DFT results

1. Cd3 Hg2 S5 (R3m), -2% [0001] uniaxial strain: optB86b-vdW calculated band gap 0.2 eV
2. Al3 As3 Ga1 P1 (Amm2): r²SCAN calculated band gap 1.6 eV
3. tetragonal PTO (P4mm), +4.5% biaxial strain in (110), no Poisson relaxation: r²SCANh calculated band gap 2.9 eV
4. Mo1 Si8 V1 W2 (Pmmm): DFT-LDA calculated band gap 0.0 eV
5. Co3IrGe4 (Pm): HSE (remark: doubtful) calculated band gap 0.3 eV
6. Bi1 La3 O12 Sc4 (P1), (001) in-plane biaxial strain of -1%: CAM-B3LYP calculated band gap 7.6 eV
7. Ag1 Cs1 Mg1 S2 (Cmme): DFT-LDA calculated band gap 2.2 eV
8. chalcopyrite magnesium silicon nitride (I-42d), (001) in-plane biaxial strain of +2%: DD-RSH-CAM calculated band gap 5.8 eV [experiment: unstrained MgSiN2 (wurtzite-type superstructure, orthorhombic, Pna21): band gap = 5.6 eV (powder, X-ray absorption and emission spectroscopy)]